Mn3Al3SiGe2 in Amm2, no. 38 by HSE06 => crystallographic density D_x 6.279 g/cc, mean nearest-neighbour distance 2.458 Å, lattice constant a 12.93 Å, unit cell dimension b 4.309 Å, lattice parameter c 7.960 Å
CaFeOS in Cmc2_1, no. 36 by PBEsol => D(E) averaged from about 0.4 eV below to about 0.4 eV above E_F 0.610 states/eV per atom, highest spin moment of any atom 2.797 μ_B
ZnGa2S2TeSe in P1 by rMS-RPBEl => m_e* 0.19 m₀
Ti4InN2S in P-6m2, no. 187, +2.4% (11-20) biaxial strain, out-of-plane dimension fixed by PBEsol+DMFT => largest screened d-shell local moment in the paramagnetic phase 0.123 μ_B, largest instantaneous d-shell moment m_inst 1.557 μ_B, quasiparticle mass renormalization 1.219
Ca4SbBr5 in C2/m, no. 12, -1.5% strain applied along the [010] axis by PET-OMat-S (machine-learned potential) => elastic strain energy 0.941 meV per atom, longitudinal stress in uniaxial tension (+) or compression (−) -0.588 GPa
PuSi3 in Pm-3m, no. 221 by r2SCAN (remark: not the ground state) => Fermi velocity averaged over the Fermi surface 2.958 10⁵ m/s, spin polarization near the Fermi level 47.39 %, highest spin moment of any atom 4.784 μ_B
Sr2MgCl6 in C2/m by rev-vdW-DF2 => m_e* 0.46 m₀
K2N2Cl in C2/m, no. 12, +1.5% strain applied along the [100] axis by r2SCAN => lattice constant a 7.599 Å, unit cell dimension b 4.202 Å, lattice parameter c 7.977 Å, crystallographic density D_x 1.999 g/cc, mean nearest-neighbour distance 2.190 Å, smallest first-neighbour distance of potassium 2.753 Å
Ti3Ru2Ir in I4/mmm, no. 139, I4/mmm-ordered, unlike-pair fraction 56% by r2SCAN => formation energy from the elements -0.88 eV/atom
Ti4CdC3 in P6_3/mmc, no. 194 by r2SCAN => crystallographic density D_x 5.607 g/cc, mean nearest-neighbour distance 2.222 Å, lattice constant a 3.094 Å, lattice parameter c 24.29 Å, average distance from the Cd site to its 12 nearest neighbors 3.074 Å
TaMoSi in P-62m, no. 189 by OFR2 => volume 15.1 Å3/atom
Li4H16Sb3PC4O12 in P1, no. 1 by optPBE-vdW => theoretical energy gap 3.39 eV
Ba2Ag4InSi3 in P-4m2, no. 115 by PET-OMat-S (machine-learned potential) => volume 23.5 Å3/atom
H-type La2Si2O7 in P-1, no. 2, +0.8% strain applied along the [010] axis by r2SCAN => lattice constant a 6.813 Å, unit cell dimension b 6.930 Å, lattice parameter c 12.50 Å, crystallographic density D_x 5.061 g/cc, mean nearest-neighbour distance 1.765 Å, smallest first-neighbour distance of oxygen 1.600 Å; vs experiment: La2Si2O7 (P-1): a = 6.811, b = 6.866, c = 12.502 Å (single crystal, single-crystal diffraction, on the paper's own axes); unstrained La2Si2O7 (type G (pseudo-orthorhombic, P21/n), P21/c): density = 4.71 g/cm³ (powder, X-ray density)
C6H5PO3 in P2_1/m, no. 11, pressure: 1 GPa by vdW-DF3-opt1 (remark: doubtful) => m_e* 2.59 m₀
Tl2AsBi in I-42d, no. 122 by PBEsol => D(E) averaged from about 0.2 eV below to about 0.2 eV above E_F 0.174 states/eV per atom